Simulation summary

| Compound | Symmetry | experimental value | Method | Remark | Result |
|---|---|---|---|---|---|
| TeSeO6 | C2 | - | PBE+D3(BJ) | - | density 4.795 g cm⁻³; mean nearest-neighbor separation 1.859 angstrom; length of lattice vector a 5.022 angstrom; b-axis lattice constant 8.692 angstrom; c lattice constant 5.081 angstrom; cell angle beta (conventional cell) 109.1 ° |
| Ga$_4$Al$_4$Sb$_7$As | R3m | - | DFT-PBEsol | - | density 4.849 g cm⁻³; mean nearest-neighbor separation 2.598 angstrom; length of lattice vector a 8.600 angstrom; c lattice constant 21.07 angstrom; avg. distance from Sb to its 4 NNs 2.650 angstrom; avg. distance from As to its 4 NNs 2.527 angstrom |
| rocksalt ytterbium monoxide | - | - | DFT-PBE | - | density 11.23 g cm⁻³ |
| Mg6SeS2Te3 | P-62m | - | DFT-PBE | - | density 4.083 g cm⁻³; mean nearest-neighbor separation 2.778 angstrom; length of lattice vector a 6.894 angstrom; c lattice constant 6.638 angstrom; avg. distance from S to its 6 NNs 2.739 angstrom; avg. distance from Se to its 6 NNs 2.829 angstrom |
| Sn$_5$Si$_3$ | P$\bar{4}$3m | - | DFT-PBE | - | density 4.689 g cm⁻³; mean nearest-neighbor separation 2.675 angstrom; length of lattice vector a 6.215 angstrom; avg. distance from Si to its 4 NNs 2.657 angstrom; avg. distance from Sn to its 4 NNs 2.714 angstrom |
| BaPbTi2O6 | I4mm | - | DFT-PBEsol | - | density 7.065 g cm⁻³; mean nearest-neighbor separation 2.037 angstrom; length of lattice vector a 5.544 angstrom; c lattice constant 8.202 angstrom; avg. distance from Ba to its 12 NNs 2.820 angstrom; avg. distance from Pb to its 12 NNs 2.833 angstrom |
| Sn$_3$GeO$_8$ | C222 | - | DFT-PBEsol | - | density 5.958 g cm⁻³; mean nearest-neighbor separation 1.973 angstrom; length of lattice vector a 5.573 angstrom; b-axis lattice constant 9.970 angstrom; c lattice constant 5.586 angstrom; avg. distance from Sn to its 6 NNs 2.062 angstrom |
| diplatinum silicide | P$\bar{6}$2m | density = 16.271 g/cm³ (β, Fe2P type, X-ray density), a = 6.54, c = 3.606 Å (β, Fe2P type) | DFT-PBE | - | density 15.57 g cm⁻³; mean nearest-neighbor separation 2.431 angstrom; length of lattice vector a 6.530 angstrom; c lattice constant 3.623 angstrom; avg. distance from Si to its 9 NNs 2.587 angstrom |
| BaSrBi$_3$Sb$_3$ | P$\bar{4}$m2 | - | DFT-PBEsol | - | density 8.315 g cm⁻³; mean nearest-neighbor separation 3.478 angstrom; length of lattice vector a 4.919 angstrom; c lattice constant 10.05 angstrom; avg. distance from Bi to its 12 NNs 3.497 angstrom; avg. distance from Sb to its 12 NNs 3.509 angstrom |
| Zn3PbSn2As2P4 | I212121 | - | DFT-PBE | - | density 5.134 g cm⁻³; mean nearest-neighbor separation 2.459 angstrom; length of lattice vector a 5.841 angstrom; b-axis lattice constant 5.844 angstrom; c lattice constant 34.66 angstrom; avg. distance from P to its 4 NNs 2.495 angstrom |
| Al6PAs5 | Pm | - | DFT-r2SCAN | - | density 3.498 g cm⁻³; mean nearest-neighbor separation 2.428 angstrom; length of lattice vector a 6.907 angstrom; b-axis lattice constant 3.991 angstrom; c lattice constant 9.770 angstrom; cell angle beta (conventional cell) 90.03 ° |
| HfGe$_5$N$_4$O$_6$ | Cm | - | DFT-PBEsol | - | density 6.384 g cm⁻³; mean nearest-neighbor separation 1.921 angstrom; length of lattice vector a 9.794 angstrom; b-axis lattice constant 3.806 angstrom; c lattice constant 9.682 angstrom; cell angle beta (conventional cell) 91.46 ° |
| Pt6SiGe2 | P-6 | - | DFT-r2SCAN | - | density 16.29 g cm⁻³; mean nearest-neighbor separation 2.466 angstrom; length of lattice vector a 6.643 angstrom; c lattice constant 3.586 angstrom; avg. distance from Si to its 3 NNs 2.391 angstrom; avg. distance from Ge to its 3 NNs 2.483 angstrom |
| Si3Ge2C3 | Cmm2 | - | DFT-PBE | - | density 4.044 g cm⁻³; mean nearest-neighbor separation 2.024 angstrom; length of lattice vector a 6.704 angstrom; b-axis lattice constant 6.812 angstrom; c lattice constant 4.775 angstrom; avg. distance from Si to its 4 NNs 2.096 angstrom |
| MgNiO2 | P4/mmm | - | DFT-PBEsol | - | density 5.382 g cm⁻³; mean nearest-neighbor separation 2.061 angstrom; avg. distance from Mg to its 6 NNs 2.070 angstrom; avg. distance from Ni to its 6 NNs 2.070 angstrom |
| Na$_4$Ni$_2$AlGaF$_{14}$ | C2/m | - | DFT-PBEsol | not the ground state | density 3.592 g cm⁻³; mean nearest-neighbor separation 1.961 angstrom; length of lattice vector a 12.45 angstrom; b-axis lattice constant 7.078 angstrom; c lattice constant 7.389 angstrom; cell angle beta (conventional cell) 125.7 ° |
| HfZrSiGeO8 | I-4m2 | - | DFT-PBEsol | - | density 6.147 g cm⁻³; mean nearest-neighbor separation 1.761 angstrom; length of lattice vector a 6.639 angstrom; c lattice constant 6.110 angstrom; avg. distance from Si to its 4 NNs 1.640 angstrom; avg. distance from Ge to its 4 NNs 1.740 angstrom |
| Cd$_4$ZnSe$_5$ | Cm | - | DFT-PBEsol | - | density 5.643 g cm⁻³; mean nearest-neighbor separation 2.554 angstrom; length of lattice vector a 14.03 angstrom; b-axis lattice constant 4.221 angstrom; c lattice constant 10.37 angstrom; cell angle beta (conventional cell) 119.3 ° |
| GaI$_3$O$_9$ | P6$_3$ | a = 9.092, c = 5.286 Å (290 K, diffraction) | DFT-r2SCAN | - | density 5.154 g cm⁻³; mean nearest-neighbor separation 1.827 angstrom; length of lattice vector a 9.126 angstrom; c lattice constant 5.311 angstrom; avg. distance from Ga to its 6 NNs 1.974 angstrom |
| Al8As7P | P3m1 | - | DFT-PBEsol | - | density 3.544 g cm⁻³; mean nearest-neighbor separation 2.431 angstrom; length of lattice vector a 7.979 angstrom; c lattice constant 6.554 angstrom; avg. distance from As to its 4 NNs 2.457 angstrom; avg. distance from P to its 4 NNs 2.390 angstrom |
| Sn$_4$S$_5$TeSe$_2$ | Cm | - | DFT-r2SCAN | - | density 4.906 g cm⁻³; mean nearest-neighbor separation 2.634 angstrom; length of lattice vector a 13.06 angstrom; b-axis lattice constant 7.614 angstrom; c lattice constant 7.578 angstrom; cell angle beta (conventional cell) 124.2 ° |
| Al$_3$InO$_6$ | Pc | - | DFT-PBE | - | density 5.121 g cm⁻³; mean nearest-neighbor separation 1.916 angstrom; length of lattice vector a 5.003 angstrom; b-axis lattice constant 5.149 angstrom; c lattice constant 8.857 angstrom; cell angle beta (conventional cell) 124.0 ° |
| Al$_3$BP$_4$ | P$\bar{4}$3m | - | DFT-PBE | - | density 2.440 g cm⁻³; mean nearest-neighbor separation 2.178 angstrom; length of lattice vector a 5.275 angstrom; avg. distance from B to its 4 NNs 2.064 angstrom; avg. distance from Al to its 4 NNs 2.367 angstrom |
| Rh$_3$Co$_4$Ru$_5$ | C2 | - | DFT-PBEsol | - | density 11.75 g cm⁻³; mean nearest-neighbor separation 2.526 angstrom; length of lattice vector a 7.853 angstrom; b-axis lattice constant 4.526 angstrom; c lattice constant 8.350 angstrom; cell angle beta (conventional cell) 90.45 ° |
| Cd$_3$HgSeS$_3$ | Pm | - | DFT-PBE | - | density 5.466 g cm⁻³; mean nearest-neighbor separation 2.580 angstrom; length of lattice vector a 6.927 angstrom; b-axis lattice constant 4.250 angstrom; c lattice constant 7.357 angstrom; cell angle beta (conventional cell) 90.03 ° |
| In5GaP6 | P31m | - | DFT-PBE | - | density 4.517 g cm⁻³; mean nearest-neighbor separation 2.498 angstrom; length of lattice vector a 7.189 angstrom; c lattice constant 6.814 angstrom; avg. distance from Ga to its 4 NNs 2.407 angstrom; avg. distance from In to its 4 NNs 2.576 angstrom |
| MgSnPb$_3$Se$_3$Te$_2$ | Cm | - | DFT-PBE | - | density 6.883 g cm⁻³; mean nearest-neighbor separation 2.921 angstrom; length of lattice vector a 13.79 angstrom; b-axis lattice constant 6.295 angstrom; c lattice constant 9.813 angstrom; cell angle beta (conventional cell) 134.6 ° |
| Cs$_2$CoNiCl$_6$ | P$\bar{3}$m1 | - | DFT-PBE | - | density 3.506 g cm⁻³; mean nearest-neighbor separation 2.681 angstrom; length of lattice vector a 7.398 angstrom; c lattice constant 5.957 angstrom; avg. distance from Ni to its 6 NNs 2.423 angstrom; avg. distance from Co to its 6 NNs 2.445 angstrom |
| HfTi$_2$ZrO$_8$ | P422 | - | DFT-r2SCAN | - | density 6.539 g cm⁻³; mean nearest-neighbor separation 1.922 angstrom; length of lattice vector a 5.069 angstrom; c lattice constant 4.876 angstrom; avg. distance from Hf to its 4 NNs 2.181 angstrom; avg. distance from Ti to its 4 NNs 1.868 angstrom |
| Ru$_2$Rh$_4$CoPtAl$_8$ | I4mm | - | DFT-PBEsol | - | density 8.611 g cm⁻³; mean nearest-neighbor separation 2.545 angstrom; length of lattice vector a 4.210 angstrom; c lattice constant 23.58 angstrom; avg. distance from Co to its 8 NNs 2.575 angstrom; avg. distance from Pt to its 8 NNs 2.575 angstrom |
| Cs$_3$RbCl$_4$ | Im$\bar{3}$m | - | DFT-PBEsol | - | density 3.960 g cm⁻³; mean nearest-neighbor separation 3.493 angstrom; length of lattice vector a 8.067 angstrom; avg. distance from Rb to its 8 NNs 3.493 angstrom; avg. distance from Cs to its 8 NNs 3.493 angstrom |
| In$_4$SbAs$_3$ | P$\bar{4}$3m | - | DFT-PBEsol | - | density 5.608 g cm⁻³; mean nearest-neighbor separation 2.672 angstrom; length of lattice vector a 6.202 angstrom; avg. distance from Sb to its 4 NNs 2.773 angstrom; avg. distance from As to its 4 NNs 2.658 angstrom |